Calculated properties

| Formula | Space group | System | Theory | Remark | Calculated energy band gap [eV] | experiment |
|---|---|---|---|---|---|---|
| Hf₃CdHg₂Ga₆ | C2/m | at 6 GPa | PBEsol | - | 0.00 | - |
| Ta3NbO10 | Cm | -1.6% biaxial strain in the (001) plane | evGW@r2SCAN | - | 4.35 | - |
| Sr₃Sc₂ZrO₉ | P3̄m1 | on the lattice of Ba3Sc2ZrO9 | PBEsol | - | 0.00 | - |
| Ga₃PO₇ | R3m | - | HSE06 | - | 5.39 | - |
| Sb₃Ga₃P₂As₄ | P3m1 | - | HSE06 | - | 0.00 | - |
| PbSiAs₂ | I4̄2d | - | HSE06 | - | 0.28 | - |
| NbMnPd₆ | P4/mmm | at 10 GPa | HSE12 | - | 0.00 | - |
| CuInC₄N₄ | P4̄3m | - | RS-DDH | - | 6.35 | - |
| KNbO3 | Pm-3m | +3% uniaxial strain along [001] | rSCAN | - | 1.85 | - |
| LuPd₄ | I4/m | - | HSE03 | - | 0.00 | - |
| Hg₆ZnCd₅Se₄Te₈ | Fmm2 | - | HSE06 | - | 0.50 | - |
| FeCo₄Ni | P6/mmm | - | r²SCAN | - | 0.00 | - |
| orthorhombic WO₃ | Pbcn | at 12 GPa | r2SCANh | - | 2.86 | WO3 (P21/c): band gap = 2.8 eV (n-type) |
| LaPt | P6₃/mmc | - | PBEsol+U+SOC | - | 0.00 | LaPt (Cmcm): band gap = 0 eV (a metal, no gap) |
| wurtzite ZnTe | - | +2% uniaxial strain along [11-20], other dimensions held | HSE06 | - | 2.06 | ZnTe (P63mc): band gap = 2.3 eV (nanostructure, micro-photoluminescence of single nanowires at room temperature) |
| Li₂Al₂SeS₃ | Fmm2 | P1 order with 67% unlike pairs | HSE06 | - | 3.78 | - |
| InGa3Al2N6 | C222 | - | evGW0@PBEsol | - | 2.99 | - |
| Pb₂SeTe | Pmn2₁ | - | GW (G0W0 from HSE06) | - | 0.99 | PbSe0.5Te0.5 (alloy, Fm-3m): band gap = 0.3 eV (300 K, optical gap) |
| AlB₅N₆ | P3m1 | -3.6% biaxial strain in the (10-10) plane, other dimensions held | vdW-DF-C09 | - | 3.16 | - |
| In2HfSiO7 | Cm | +1.6% uniaxial strain along [001] | HLE17 | - | 3.75 | - |
| In5Ga3Te4Se4 | P3m1 | at 6 GPa | PBEsol+D3(BJ) | doubtful: the gap is so narrow that the bands may be crossed or inverted | 0.14 | - |
| cubic antiperovskite Sr₃SnO | - | +3% shear strain between [110] and [001] | HSE06 | - | 0.21 | - |
| ZnSnO₂ | Imma | - | HISS | - | 2.51 | - |
| AsS | C2/c | - | GW (G0W0 from r2SCAN) | - | 2.39 | AsS (P21/c): band gap = 2.4 eV (single crystal, photoconductivity threshold) |